Computed values

Calculations on the sodium uranium fluoride Na2UF8 (space group No. 139) with hybrid DFT (HSE06) yield a calculated min. direct gap of 4.67 eV, a calculated E_g (with SOC) of 4.47 eV and a calculated minimum direct band gap with spin-orbit coupling of 4.53 eV. Calculations on Li2SnP6O18 (space group No. 1) with DFT (r2SCAN) yield a ΔE_f of -2.25 eV per atom. With DFT (r2SCAN), we obtain for the Ca-Ni-In compound CaNi5In (space group No. 166) (remark: metallic, and in good metals electrons carry most of the heat) a Pugh's ductility index (B/G) of 2.31, a longitudinal wave velocity of 5.18 km/s, a transverse elastic wave velocity v_t of 2.71 km/s, an average speed of sound of 3.04 km/s, a Debye temperature (Θ_D) of 374 K and a minimum lattice contribution to the thermal conductivity of 1.0 W/(m·K). Calculations on the Ti-Rh-Ir compound Ti4RhIr (space group No. 123) with DFT (r2SCAN) yield a volume of 15.2 Å³ per atom. With r²SCAN+rVV10, we obtain for gold diantimonide (AuSb2) (space group No. 58) a volume of 26.1 Å³ per atom. In experiments on AuSb2 (Fm-3m), the volume is 24.57 Å³/atom (diffraction). With r²SCAN+rVV10 shifted to the HSE06 gap, we obtain for the barium scandium protactinium sulfide Ba2ScPaS6 (space group No. 14) a principal refractive index at 589 nm (axis inclined 15° to c) of 2.66, a refractive index n_b at 589 nm of 2.66 and a n (λ = 589 nm, E at 50° to a) of 2.67. Calculations on the Ca-Pt-In compound CaPt2In7 (space group No. 139) with DFT (r2SCAN) yield a plasma frequency of 5.47 eV, an rms electron group velocity at E_F of 9.26 ×10⁵ m/s, a ρλ of 15.8 ×10⁻¹⁶ Ω m², a minimum plasma frequency of 4.79 eV, a plasma frequency along the direction where it is highest of 5.79 eV and a ρλ product along the best axis of 14.2 ×10⁻¹⁶ Ω m². With DFT (r2SCAN), we obtain for the molybdenum phosphide Mo12P7 (space group No. 174) a molybdenum 4d occupation number per atom of 5.4, a normalized first moment of the occupied Mo 4d projected density of states about E_F of -3.17 eV, a phosphorus 3p occupation number per atom of 3.4 and a normalized first moment of the occupied P 3p projected density of states about E_F of -5.41 eV.